Simulation summary

[HSEsol] CdSnO3 (cadmium tin oxide) (P2_1/m), (0 1 0) face, 9.8 Å film: calculated smallest direct gap = 2.376 eV; vs measured: bulk CdSnO3 (Pnma): band gap 3.0 eV (powder)
[PBEsol] Nb3WMo2Co7 intermetallic (R3m), Ti replacing Mo (Ti(Mo)) (8-fold site), 1 in 8 (remark: doubtful: the average over energy may be far from the value at the Fermi level itself, and can even change the other way): density of states within about 0.4 eV of the Fermi level = 1.253 states/eV per atom
[r2SCAN] ZrAu2Al2 intermetallic (P4/nmm), (1 0 0) face, 6.1 Å film: density of states within about 0.2 eV of the Fermi level = 0.620 states/eV per atom
[TPSSh] Al6As5Sb (R3), neutral As-site vacancy (V(As)) (site 3 of 3), 48-atom cell: calculated widest gap near the Fermi level = 1.254 eV, net spin moment of the cell = 1 μB, largest spin moment on one atom = 0.099 μB
[N12] Mg2CoSn intermetallic (P6_3/mmc) (remark: doubtful: it includes the strain energy of another functional's geometry): formation energy = -0.19 eV/atom
[PBEsol] Ba3NiN2O (P4/mmm), As replacing O (As(O)), 1 in 4 (remark: doubtful: the moment doesn't fit the electron count, so bands are partly filled on this k-mesh): density of states within about 0.4 eV of the Fermi level = 0.370 states/eV per atom, spin polarisation near the Fermi level = 28.14 %, net spin moment of the cell = 6.76 μB, largest spin moment on one atom = 0.827 μB
[HSE06] Nb5Mo4Al intermetallic (P4/mmm), (1 1 0) face, 4.6 Å film (remark: doubtful: it includes the strain energy of another functional's geometry): surface energy = 2.64 J/m2
[PBEsol] Ni3Au3InSn5 intermetallic (P3m1), neutral Au-site vacancy (V(Au)) (site 2 of 3), 36-atom cell, from the pure elements: formation energy = 1.31 eV
[HISS] HfWTi2O8 (hafnium tungsten titanium oxide) (Cmmm), (1 0 0) face, 9.9 Å film (remark: doubtful: the cells may differ in a second way, such as a distortion that only some of them made, so their differences needn't come from the stated change): work function = 4.88 eV
[PBEsol+DMFT] (0 0 1) RhAsTe surface (P2_13), 6.2 Å film: largest lasting moment of a d shell in the paramagnet = 0.018 μB, largest instantaneous moment of a d shell = 1.157 μB
[r2SCAN] HfAu5 intermetallic (Cmmm), (0 1 0) face, 12.0 Å film: mean distance to the nearest neighbour = 2.829 Å, distance between the film's outermost nuclei = 10.11 Å, shortest distance between two atoms = 2.805 Å
[N12] (0 1 0) SbGaS2Te surface (Cc), 18.6 Å film: electron affinity = 4.07 eV
[r²SCAN+SOC] Ca3Ga5 intermetallic (P2_1/m), Si replacing Ga (Si(Ga)) (site 1 of 3), 1 in 20: density of states within about 0.4 eV of the Fermi level = 0.265 states/eV per atom
[rev-vdW-DF2] NaRhS2 (P-3m1), (11-20) surface, 10.8 Å film: electron affinity = 4.50 eV
[PBEsol] BaLaTe2 (barium lanthanum telluride) (R-3m), (10-10) face, 8.0 Å film: work function = 3.05 eV
[LDA] UFe3B2 (P6/mmm), neutral U vacancy, 36-atom cell, from the pure elements (remark: doubtful: it includes the strain energy of another functional's geometry): formation energy = 4.40 eV